Calculated properties

When V3Ta2CN4 [P3m1, No. 156] is calculated with GGA-PBE, the lattice parameter a is 2.865 angstrom, the c-axis length is 13.74 angstrom, the density is 9.910 g cm⁻³, the mean NN distance is 2.120 angstrom, the minimum first-shell coordination distance d_min of V is 2.084 angstrom and the maximum first-shell bond length around vanadium is 2.142 angstrom.

Experiment gives NaBr (Fm-3m) a = 5.977 Å (cubic) and a density of 3.2 g/cm³ (single crystal, 293 K). We ran GGA-PBEsol on B1 NaBr and found that its lattice parameter a is 5.934 angstrom, its density is 3.271 g cm⁻³ and its mean NN distance is 2.967 angstrom.

When TaBiTe4 [Pmn21, No. 31] (under biaxial strain of -0.8% in the (001) plane) is calculated with PBE+D3(BJ), the lattice parameter a is 3.823 angstrom, the unit cell dimension b is 7.406 angstrom, the c-axis length is 12.81 angstrom, the density is 8.242 g cm⁻³, the mean NN distance is 2.820 angstrom and the minimum first-shell coordination distance d_min of Te is 2.710 angstrom.

We ran GGA-PBEsol on AlVO3 [R-3, No. 148] (under biaxial strain of -3% in the (0001) plane) and found that its lattice parameter a is 4.697 angstrom, its c-axis length is 13.97 angstrom, its density is 4.701 g cm⁻³, its mean NN distance is 1.856 angstrom, its minimum first-shell coordination distance d_min of V is 1.967 angstrom and its maximum first-shell bond length around vanadium is 2.017 angstrom.

When NiCoGeSi [Pmm2, No. 25] (+0.8% uniaxial deformation along [001]) is calculated with GGA-PBEsol, the lattice parameter a is 2.962 angstrom, the unit cell dimension b is 3.341 angstrom, the c-axis length is 4.792 angstrom, the density is 7.646 g cm⁻³, the mean NN distance is 2.364 angstrom and the minimum first-shell coordination distance d_min of Co is 2.345 angstrom.

When ordered W0.25Mo0.75Te2 [Imm2, No. 44] (under biaxial strain of -1% in the (010) plane) is calculated with rev-vdW-DF2, the lattice parameter a is 3.500 angstrom, the unit cell dimension b is 28.28 angstrom, the c-axis length is 6.062 angstrom, the density is 8.262 g cm⁻³, the mean NN distance is 2.726 angstrom and the minimum first-shell coordination distance d_min of Te is 2.725 angstrom.

As measured, RuB2 (Pmmn) has a = 2.865 Å (neutron powder diffraction, on the paper's own axes). As measured, unstrained RuB2 (Pmmn) has a density of 7.567 g/cm³ (X-ray). When orthorhombic RuB2 (-0.8% uniaxial deformation along [100]) is calculated with GGA-PBEsol, the lattice parameter a is 2.827 angstrom, the unit cell dimension b is 4.638 angstrom, the c-axis length is 4.027 angstrom, the density is 7.716 g cm⁻³, the mean NN distance is 1.925 angstrom and the minimum first-shell coordination distance d_min of B is 1.810 angstrom.

When NiPd3Co2Fe2 [P2/m, No. 10] is calculated with GGA-PBE, the lattice parameter a is 4.587 angstrom, the unit cell dimension b is 2.644 angstrom, the c-axis length is 8.715 angstrom, the density is 9.687 g cm⁻³, the mean NN distance is 2.577 angstrom and the ∠(a, c) of the conventional cell is 99.84 °.